{"formula": "ScAgSe2", "sg": "P-3m1", "case": "at 3 GPa", "xc": "GGA-PBEsol", "remark": "without LO-TO splitting", "highest Γ-point phonon frequency [cm-1]": 272}
{"formula": "RhV", "sg": "Pm-3m", "xc": "HSE", "remark": "without LO-TO splitting", "highest Γ-point phonon frequency [cm-1]": 187}
{"formula": "CdZn3Se2Te2", "sg": "Pm", "case": "-2.4% biaxial strain in the (010) plane", "xc": "HSE", "remark": "without LO-TO splitting", "highest Γ-point phonon frequency [cm-1]": 219}
{"formula": "Al2S2IBr", "sg": "Cm", "case": "strained +2.4% in shear between [010] and [100]", "xc": "r²SCAN+D3(BJ)", "remark": "without LO-TO splitting", "highest Γ-point phonon frequency [cm-1]": 493}
{"formula": "PbSe", "sg": "R-3m", "xc": "LDA", "remark": "doubtful: it relaxed to a cell whose proportions differ from the given one's by over 8%; without LO-TO splitting", "highest Γ-point phonon frequency [cm-1]": 183}
{"formula": "Ar", "sg": "Pm-3n", "xc": "LDA", "remark": "without LO-TO splitting", "highest Γ-point phonon frequency [cm-1]": 162}
{"formula": "InTe", "sg": "Fm-3m", "case": "[111] axis strained uniaxially by -2%", "xc": "N12", "remark": "without LO-TO splitting", "highest Γ-point phonon frequency [cm-1]": 76}
{"formula": "BaSrO4", "sg": "Cmmm", "case": "-0.5% biaxial strain in the (100) plane", "xc": "r²SCAN+D4", "remark": "without LO-TO splitting", "highest Γ-point phonon frequency [cm-1]": 936}
{"formula": "In2Ti6O", "sg": "P-3m1", "xc": "GGA-PBEsol", "remark": "without LO-TO splitting", "highest Γ-point phonon frequency [cm-1]": 477}
{"formula": "MgCa2N2", "sg": "C2/m", "xc": "GGA-PBEsol", "remark": "without LO-TO splitting", "highest Γ-point phonon frequency [cm-1]": 558}
{"formula": "SiO2", "sg": "C2", "case": "under biaxial strain of -2.4% in the (010) plane", "xc": "HISS", "remark": "without LO-TO splitting", "highest Γ-point phonon frequency [cm-1]": 1273, "expt.": "unstrained SiO2 (P42/mnm): highest zone-centre phonon 966.2 cm⁻¹ (Raman)"}
{"formula": "PtLi2O3", "sg": "C2/m", "case": "[100] axis strained uniaxially by +2.25%", "xc": "r²SCAN", "remark": "without LO-TO splitting", "highest Γ-point phonon frequency [cm-1]": 604}